A (11-20) slab of lithium niobite (NbLiO2) (7.2 Å film) was studied in DFT-PBE, where its calculated Eg (direct) equals 0.352 eV. Within SevenNet-0 (machine-learned potential), a neutral missing silicon atom (site 2 of 5) in Ge5Si9 (space group C2) (28-atom cell, Si-rich) is found to have a defect formation enthalpy ΔHf of 1.9 eV. A (111) slab of L12 Ru3Nb (11.2 Å film) was studied in DFT-PBEsol, where its DOS within ~0.2 eV of EF equals 1.214 states/eV per atom. A sheet of BiSbSTe2 (space group R3m) (2 layers) was studied in DFT (LDA) (remark: doubtful), where its E_vac − E_VBM equals 4.7 eV. Within r²SCAN+rVV10, a freestanding sheet of RhTaS4 is found to have an E_vac − E_VBM of 6.2 eV. A (001) film of MoGe2 (about 12 Å thick, with Al for the outermost Ge) was studied in DFT (LDA), where its work function Φ equals 3.6 eV. Within DFT-PBEsol, a (100) slab of SnPb (space group Pmma) (7.1 Å film) is found to have a DOS within ~0.2 eV of EF of 0.459 states/eV per atom. Within DFT-PBEsol, TaAlO4 (space group Pbcn) is found to have an a of 4.472 Å, a lattice parameter b of 11.29 Å, a cell parameter along the c axis of 4.763 Å, a D_calc of 7.510 g/cm3, an average distance from each atom to its closest neighbor of 1.890 Å and a minimum nearest-neighbour distance of 1.878 Å. Experimentally, TaAlO4 (Pbcn) has a = 4.473, b = 11.308, c = 4.775 Å (diffraction, on the paper's own axes) and a density of 7.47 g/cm³ (alumotantite). Within DFT (r2SCAN), the (100) surface of ZrO2 (space group P42/nmc) (5.4 Å film) is found to have an average distance from each atom to its closest neighbor of 2.063 Å, a geometric slab thickness excluding atomic radii of 3.863 Å and a minimum nearest-neighbour distance of 2.041 Å. AlNbTiC (space group P-6m2) was studied in DFT (LDA), where its DOS within ~0.2 eV of EF equals 0.356 states/eV per atom. Within DFT (LDA), the (11-20) surface of RhCo (space group P-6m2) (9.2 Å film) is found to have a calculated electronic band gap of 0.0 eV. Within BLYP, a (010) slab of M'-type TaYO4 (5.4 Å film) is found to have an electron affinity (EA) of 2.6 eV. A (11-20) slab of GaInNSb (space group P3m1) (3.9 Å film) was studied in DFT (LDA), where its calculated Eg (direct) equals 1.384 eV. A freestanding sheet of MoSe2 was studied in PW91, where its electron affinity (EA) equals 3.9 eV. A neutral Ba vacancy in BaLaAlO4 (space group I4mm) (35-atom cell, from the pure elements) was studied in DFT-PBE (remark: doubtful: it includes the strain energy of another functional's geometry), where its defect formation enthalpy ΔHf equals 7.9 eV. Within PBE+D2, the (111) surface of K (space group Im-3m) (7.6 Å film) is found to have a DOS within ~0.2 eV of EF of 0.887 states/eV per atom.